DFT results

1. wurtzite InAs: hybrid DFT (HSE06) calculated direct band gap 0.235 eV [experiment: InAs (wurtzite, P63mc): band gap = 0.48 eV (nanostructure, 10 K, polarized photocurrent spectroscopy)]
2. RbAgO (I4/mmm), -1.5% biaxial strain in the (100) plane: PBE0@PBE calculated direct band gap 3.687 eV
3. LiAsF4 (Cmmm), at 8 GPa: DFT-PBEsol cell length a 6.349 Å, b 6.424 Å, cell length c 3.193 Å, mass density 4.026 g/cm3, mean nearest-neighbor separation 1.914 Å, average distance from the Li site to its 6 nearest neighbors 1.966 Å
4. AlB2N3 (Cm): MS2 calculated direct band gap 3.860 eV
5. Gd2Zr2O7 (Fd-3m): PBE+U cell length a 10.64 Å [experiment: a = 10.525 Å (cubic pyrochlore, ceramic, X-ray diffraction)]
6. TiTaW2Mo4 (R-3m), -1% biaxial strain in the (0001) plane: DFT-PBEsol out-of-plane strain ε⊥ for the (0001) orientation 1.164 %
7. Mg14InSb (P-6m2): r²SCAN+D4 calculated electronic band gap 0.00 eV
8. Sn5Cd3O8 (P4mm): MACE-MPA-0 (machine-learned potential) (remark: doubtful: it includes the strain energy of another functional's geometry) formation energy per atom -1.26 eV/atom
9. GaSb3Se3Te3 (Cm): DFT (LDA) (remark: doubtful) density of states N(E) averaged over approximately EF ± 0.2 eV 0.054 states/eV per atom
10. LiSiH3O3 (Pna21): MACE-MPA-0 (machine-learned potential) (remark: doubtful: it includes the strain energy of another functional's geometry) formation energy per atom -1.48 eV/atom
11. Hf2CoNi3Si4 (C222), -1.5% biaxial strain in the (001) plane: SevenNet-0 (machine-learned potential) energy relative to the unstrained structure 4.475 meV/atom, average of the two in-plane principal stresses (tension taken as positive) -3.495 GPa
12. Hf3WO8 (Cmmm), under biaxial strain of -1% in the (001) plane: DFT-PBE energy relative to the unstrained structure 2.769 meV/atom, average of the two in-plane principal stresses (tension taken as positive) -3.267 GPa
13. ZrSiO4 (I4_1/amd), under biaxial strain of +3% in the (100) plane: DFT-PBE harmonic mean of the directional hole effective masses 2.424 m_0, energy relative to the unstrained structure 27.98 meV/atom, average of the two in-plane principal stresses (tension taken as positive) 12.62 GPa
14. AlS, sheet, on the lattice of GaS: SCAN calculated electronic band gap 2.44 eV
15. EuAgSbS3 (P2_1/c): PBE+U highest spin moment of any atom 6.730 Bohr magnetons
16. PtSSe, free-standing 2D crystal, under an in-plane biaxial strain of +2.4%: DFT (LDA) (remark: doubtful) electron affinity (EA) 4.89 eV
17. GaAl3B2As6 (Cm): DFT-PBE mean atomic volume 20.1 Å³/atom
18. NaCO2 (P21/c), +1% uniaxial strain along [010]: DFT (LDA) (remark: doubtful) harmonic mean of the directional hole effective masses 5.493 m_0
19. rhombohedral KNbO3, at p = 6 GPa: DFT (LDA) (remark: without LO-TO splitting) highest Γ-point phonon frequency 581 cm-1 [experiment: KNbO3 (R3m) at ambient pressure: highest zone-centre phonon = 600 cm⁻¹ (A1(TO) frequency)]
20. PbAl2ZrO6 (Imm2): SevenNet-0 (machine-learned potential) mean atomic volume 10.8 Å³/atom
21. NbP2 (I4/mmm), in the NbAs2 lattice: MACE-MPA-0 (machine-learned potential) isotropic shear modulus μ (Hill approximation) 61.12 GPa, Young's modulus (Voigt–Reuss–Hill average) 140.4 GPa, elastic modulus C11 166.6 GPa, elastic modulus C12 59.30 GPa, elastic modulus C13 -3.73 GPa, elastic modulus C33 168.4 GPa
22. InBP2 (P-4m2), (001) biaxial strain, ε∥ = +4.5%, ε⊥ = 0: WC calculated electronic band gap 0.00 eV
23. InSe, free-standing 2D crystal, under an in-plane biaxial strain of +1.2%: rSCAN VBM depth below vacuum 6.22 eV
24. ordered Ga0.5Al0.5 (C2/m): LAK mean carrier speed at the Fermi energy 13.60 10⁵ m/s
25. SnSi5 (P3m1): DFT-PBEsol mean atomic volume 22.3 Å³/atom
26. ordered ZnSe0.8Te0.2 (I-4m2): hybrid DFT (HSE06) calculated electronic band gap 2.08 eV
27. ordered Hg0.5Zn0.5Te (R3m): PET-OMat-S (machine-learned potential) (remark: without LO-TO splitting) highest Γ-point phonon frequency 161 cm-1
28. Hf3TiO8 (P-43m): optB88-vdW mean atomic volume 10.8 Å³/atom
29. Ge2SiN4 (R3m), +1.5% biaxial strain in the (0001) plane, other dimensions held: DFT-PBE mean nearest-neighbor separation 1.900 Å, min. Si–1NN distance 1.805 Å, maximum first-shell bond length around silicon 1.975 Å
30. Ti4CrMoN6 (C2/m), uniaxially strained by +3.6% along [100]: hybrid DFT (HSE06) highest spin moment of any atom 2.321 Bohr magnetons
31. In2GaAlS5O (Cm), uniaxially strained by -1.2% along [010]: mBJ effective mass of electrons 0.25 m_0
32. PtNi3GeSi3 (Pm): DFT-PBE density of states N(E) averaged over approximately EF ± 0.2 eV 0.312 states/eV per atom